Calculated properties

Pt2CuGa [P4/mmm] (on the lattice of Pt2CuAl) was studied in TPSS, where its density of states within about 0.2 eV of the Fermi level equals 0.196 states/eV per atom and its mean Fermi velocity equals 6.025 10⁵ m/s.
Within GGA-PBEsol, trigonal Ba3P2O2Se6 [P-3m1, no. 164] is found to have a bulk modulus of 32 GPa.
monoclinic K2Ag2ThS4 [C2/m, no. 12] was studied in GGA-PBEsol, where its elastic Debye temperature equals 220.1 K.
Within HSE, rhombohedral Na2TiTeO6 [R3, no. 146] (ε_biax = -2.4% in the (0001) plane) is found to have a computed smallest direct gap of 4.782 eV, an energy relative to the unstrained cell of 14.23 meV/atom and a mean in-plane stress, positive in tension of -7.799 GPa.
AgInGa4S4Se4 [P-42m] was studied in HSE, where its computed smallest direct gap equals 1.673 eV.
tetragonal CoGa2Se4 [I-42m, no. 121] (ε_biax = -0.75% in the (001) plane) was studied in PET-OMat-S+D3(BJ) (machine-learned potential), where its volume equals 23.2 Å³ per atom.
Within AK13, cubic Ca4Po3Te [Pm-3m, no. 221] (ε_biax = +1.2% in the (001) plane) is found to have a computed smallest direct gap of 2.713 eV.
Within LDA, PdPtSb2 [P-3m1] is found to have a volume of 20.0 Å³ per atom.
Within evGW@r²SCAN, trigonal InGeS3 [P-31m, no. 162] is found to have a computed smallest direct gap of 3.087 eV.
Within GGA-PBEsol, monoclinic FePTe [P21/c, no. 14] is found to have a lowest optical phonon at the zone centre (negative if imaginary) of 110.4 cm⁻¹.
Within GGA-PBEsol, MgZnO2 [P-4m2] (at 4.5 GPa) is found to have a computed smallest direct gap of 1.981 eV. Experimentally, MgZnO2 (alloy, P63mc) has a band gap of 4.5 eV (film).
fluorite-type LuH2 [Fm-3m] (+3% shear strain between [001] and [110]) was studied in PET-OMat-S (machine-learned potential), where its lowest optical phonon at the zone centre (negative if imaginary) equals 948.5 cm⁻¹.
Within HSE, tetragonal Cu3AgCl4 [I-42m, no. 121] (ε_biax = +0.8% in the (001) plane) is found to have a volume of 21.9 Å³ per atom.
rhombohedral CsBiIn2Br6 [R3, no. 146] was studied in r²SCAN+SOC, where its computed smallest direct gap equals 1.210 eV.
Within PET-OMat-S (machine-learned potential), tetragonal YAuNiGe2 [I-4m2, no. 119] is found to have a formation energy of -0.54 eV per atom.
MgIrPtZn [F-43m] was studied in MACE-MPA-0 (machine-learned potential), where its bulk modulus equals 162 GPa.